In experiments on unstrained AuCu (P4/mmm), the volume is 14.39 Å³/atom (diffraction). When AuCu I (-1% [100] uniaxial strain) is calculated with HSE06, the atomic volume is 14.8 Å³/atom.

We ran r²SCAN+SOC on TaW5Nb2 [I4/mmm] and found that its DOS near EF (about ±0.2 eV) is 0.444 states/eV per atom.

We ran r²SCAN+SOC on tetragonal Ru-Li-Zn compound RuLiZn₂ [P4/mmm, no. 123] and found that its atomic volume is 13.2 Å³/atom.

When Pb5S4Te [R-3m] is calculated with PET-OMat-S (machine-learned potential) (remark: without LO-TO splitting), the top zone-centre optical mode is 220 cm-1.

When monoclinic Br2 Cd1 Cl1 Rb1 [P2₁/m, no. 11] is calculated with PBEsol, the CBM effective mass is 0.36 m0.

When RuWP2 [P63/mmc] is calculated with PBEsol, the formation energy per atom is -0.48 eV/atom.

When monoclinic Sn₃PbO₈ (tin lead oxide) [Pm, no. 6] is calculated with SevenNet-0 (machine-learned potential), the vt (polycrystal) is 2.405 km s⁻¹ and the Debye characteristic temperature from elastic data is 343.8 K.

When tetragonal Ca-Mg-Pt compound CaMg₂Pt₃ [P4/mmm, no. 123] is calculated with PBEsol, the lowest optical phonon frequency at Γ (imaginary shown as negative) is 63.05 cm-1.

We ran r²SCAN+D3(BJ) on monoclinic Al1 Li1 O8 S2 [C2/m, no. 12] and found that its formation energy per atom is -2.06 eV/atom.

We ran r²SCAN on tetragonal Hg4 Mg1 Se4 Te1 [I-4m2, no. 119] (+1.2% biaxial strain parallel to (001)) and found that its strain-induced change in total energy is 1.010 meV/atom and its average in-plane stress (tensile positive) is 0.446 GPa.

We ran HSE06 on tetragonal In₅AlAs₆ (indium aluminum arsenide) [P-4m2, no. 115] (at the lattice parameters of In₅AlP₆) and found that its calculated minimum direct band gap is 1.340 eV.

We ran r²SCAN+D3(BJ)-ATM+SOC on orthorhombic As1 In3 N1 P1 [Imm2, no. 44] and found that its atomic volume is 22.4 Å³/atom.

When cubic Hf-Rh-Zn compound HfRh₂Zn [Fm-3m, no. 225] is calculated with MS0, the atomic volume is 14.8 Å³/atom.

When tetragonal Cu2 Mg1 S4 Sb1 [I-42m, no. 121] is calculated with r²SCAN, the DOS near EF (about ±0.2 eV) is 0.406 states/eV per atom.

When monoclinic Al2 Cs2 P2 S1 [C2/m, no. 12] (-2% biaxial strain parallel to (001)) is calculated with PBEsol+D3(BJ), the atomic volume is 25.2 Å³/atom.

When tetragonal Eu-Ag-Zn compound EuAg₂Zn₂ [I4/mmm, no. 139] (at the lattice parameters of CaAg₂Zn₂) is calculated with PBEsol+U, the DOS near EF (about ±0.2 eV) is 0.492 states/eV per atom, the spin polarisation near the Fermi level is 5.76 % and the largest atomic spin magnetic moment is 6.742 μB.

We ran LDA on tetragonal Fe-Ni compound FeNi₄ [I4/m, no. 87] and found that its atomic volume is 10.2 Å³/atom.

We ran HSE06 on trigonal Mg1 O6 Te1 Zr1 [P312, no. 149] and found that its lowest optical phonon frequency at Γ (imaginary shown as negative) is 60.16 cm-1.

We ran PBEsol on tetragonal MgAuZn₂Se₄ (magnesium gold zinc selenide) [I-42m, no. 121] (+2.4% equibiaxial strain in (001), other strain components zero) and found that its lowest optical phonon frequency at Γ (imaginary shown as negative) is 39.41 cm-1.

When monoclinic MgCdVO₄ (magnesium cadmium vanadium oxide) [Cm, no. 8] is calculated with r²SCAN (remark: without LO-TO splitting), the top zone-centre optical mode is 737 cm-1.

We ran optB88-vdW on Co4AlIn2Ge [Pmmm] (+4.5% biaxial strain in the (001) plane, other dimensions held) and found that its net magnetic moment μ is 0.26 μB/atom.

When rhombohedral Cd2 O6 Sr1 Te1 [R-3, no. 148] is calculated with MACE-MPA-0+D3(BJ) (machine-learned potential), the atomic volume is 14.2 Å³/atom.

We ran LDA on cubic MgMo₂Se₄ (magnesium molybdenum selenide) [Fd-3m, no. 227] (remark: not the ground state; doubtful: it includes the strain energy of another functional's geometry) and found that its formation energy per atom is -0.29 eV/atom.

We ran PET-OMat-S (machine-learned potential) on tetragonal Rb₅AuI₄ (rubidium gold iodide) [I4/mmm, no. 139] (+1.5% biaxial strain parallel to (001)) and found that its atomic volume is 52.7 Å³/atom.

When Rb2TlI3 [Immm] (-0.75% biaxial strain in the (001) plane) is calculated with GW (G0W0 from HSE06), the calculated band gap is 5.49 eV.

When hexagonal Ta-Mo compound Ta₄Mo₃ [P6/mmm, no. 191] (at the lattice parameters of Ta₄Cr₃) is calculated with HSE06, the lowest optical phonon frequency at Γ (imaginary shown as negative) is 90.25 cm-1.

We ran PBEsol on rhombohedral Ag1 Li1 Nb1 O6 Ta1 [R3, no. 146] (remark: doubtful: two programs disagree under PBEsol) and found that its CBM effective mass is 1.42 m0.

When orthorhombic B5 N3 P2 [Imm2, no. 44] is calculated with r²SCAN, the CBM effective mass is 0.40 m0.

When orthorhombic Ti-Ru-Ag compound Ti₄Ru₃Ag [Pmmm, no. 47] (at the lattice parameters of Ti₄Ru₃Cu) is calculated with MS0, the DOS near EF (about ±0.2 eV) is 0.637 states/eV per atom.

Experiment gives Ta (Im-3m) a volume of 18.06 Å³/atom (diffraction). We ran EAM (force field) on cubic elemental tantalum [Im-3m, no. 229] and found that its atomic volume is 18.0 Å³/atom.

When monoclinic Po1 Se4 Te1 [P2/m, no. 10] is calculated with rVV10, the formation energy per atom is -0.04 eV/atom.

We ran HISS on W2ZnO4 [Fd-3m] (-2.25% biaxial strain in the (111) plane) and found that its calculated band gap is 0.00 eV.